Calculated properties

MACE-MPA-0 (machine-learned potential) gives tetragonal Ta$_{7}$Zr (No. 123) a minimum optical phonon frequency ω$_{min}$ at the Γ point (imaginary modes negative) of 54.47 cm⁻¹. PET-MAD-S 1.6+D3(BJ) (machine-learned potential) predicts that tetragonal CdHg$_{3}$S$_{4}$ (No. 121) has a cell volume per atom of 25.5 Å3/atom. PET-OMat-S (machine-learned potential) gives tetragonal Ag$_{9}$Au$_{2}$Mn (No. 123) a B$_{0}$ of 93 GPa. DFT (PBEsol) gives rhombohedral LiO$_{3}$Ru (No. 148) a cell volume per atom of 10.5 Å3/atom. TM gives Y<sub>2</sub>SnC (P6<sub>3</sub>/mmc) (remark: doubtful: it includes the strain energy of another functional's geometry) a heat of formation of -0.67 eV per atom. hybrid DFT (HSE06) gives orthorhombic Au$_{4}$Ge$_{2}$MnNiS$_{8}$ (No. 38) a computed bandgap of 0.00 eV. DFT (r2SCAN) predicts that CsInCdCl6 (P312) (on the lattice of CsGaCdCl6) has an average nearest-neighbor distance ⟨d$_{NN}$⟩ of 2.627 Å and an average distance from the In site to its 6 nearest neighbors of 2.521 Å. r2SCAN+rVV10 gives monoclinic GeI$_{4}$Mn (No. 12) (remark: doubtful) a m$_{e}$* of 1.27 m₀. hybrid DFT (HSE06) gives Ti2PSb (P63/mmc) (-1% uniaxial strain along [11-20]) a computed bandgap of 0.00 eV. hybrid DFT (HSE06) predicts that tetragonal AgPdPtZn (No. 139) has an electronic density of states near the Fermi level (within about 0.2 eV) of 0.215 states/eV per atom. MACE-MPA-0 (machine-learned potential) gives orthorhombic CdCsLuS$_{3}$ (No. 63) a heat of formation of -1.41 eV per atom. DFT (PBEsol) predicts that Zr2Fe2RhPdAl2 (P-4m2) (on the lattice of Ti2Fe2RhPdAl2) has an average nearest-neighbor distance ⟨d$_{NN}$⟩ of 2.572 Å and an average distance from the Zr site to its 8 nearest neighbors of 2.575 Å. rVV10 predicts that trigonal PdSeTe (No. 164) has an electronic density of states near the Fermi level (within about 0.4 eV) of 0.498 states/eV per atom, a G$_{H}$ of 19.58 GPa, a Hill Young's modulus E$_{H}$ of 53.02 GPa, an elastic tensor component C$_{11}$ of 113.2 GPa, an elastic tensor component C$_{12}$ of 49.49 GPa and an elastic tensor component C$_{13}$ of 43.58 GPa. DFT (PBEsol) gives TiRh2Al5 (Cm) (-1.6% uniaxial strain along [001]) a cell volume per atom of 14.7 Å3/atom. DFT (LDA) predicts that AgCu2Al4 (R-3m) (at 2 GPa) has an electronic density of states near the Fermi level (within about 0.2 eV) of 0.281 states/eV per atom. DFT (PBEsol) predicts that tetragonal Al$_{2}$O$_{5}$Sr$_{2}$ (No. 123) has an imaginary part of the refractive index at 193 nm of 0.428. SCAN+rVV10 predicts that monoclinic Si$_{2}$Sr$_{3}$Zn$_{4}$ (No. 12) has an electronic density of states near the Fermi level (within about 0.2 eV) of 0.450 states/eV per atom. DFT (PBEsol) gives tetragonal Au$_{3}$CuLa$_{2}$Sb$_{4}$ (No. 115) a cell volume per atom of 24.0 Å3/atom. In the lab, unstrained K4CdCl6 (R-3c) shows a volume of 27.64 Å³/atom (diffraction). MACE-MPA-0 (machine-learned potential) predicts that K4CdCl6 (R-3c) (+3% biaxial strain in the (0001) plane) has a cell volume per atom of 31.7 Å3/atom. vdW-DF-cx predicts that tetragonal AgBa$_{6}$Mg (No. 139) (remark: doubtful: it includes the strain energy of another functional's geometry) has a heat of formation of -0.03 eV per atom. DFT (PBEsol) gives monoclinic BaLaMgSrTe$_{4}$ (No. 10) an electronic density of states near the Fermi level (within about 0.2 eV) of 0.361 states/eV per atom, a G$_{H}$ of 21.27 GPa, a Hill Young's modulus E$_{H}$ of 54.74 GPa, a ν (Hill average) of 0.286, a polycrystalline longitudinal sound velocity of 3.578 km s⁻¹ and a v$_{t}$ (polycrystal) of 1.958 km s⁻¹. DFT (r2SCAN) predicts that tetragonal Pt$_{3}$ReSi$_{4}$Y$_{2}$ (No. 115) has a heat of formation of -1.06 eV per atom. DFT (LDA) gives Ba2RuFeSe6 (Fm-3m) an electronic density of states near the Fermi level (within about 0.2 eV) of 1.274 states/eV per atom, a spin polarisation in the vicinity of the Fermi level of -17.55 % and a largest on-site spin moment of 2.633 μB. DFT (r2SCAN) gives orthorhombic CGeV$_{3}$ (No. 63) an a of 3.063 Å, a cell length b of 9.947 Å, a cell parameter along the c axis of 7.822 Å, a density ρ of 6.617 g/cm^3 and an average nearest-neighbor distance ⟨d$_{NN}$⟩ of 2.121 Å.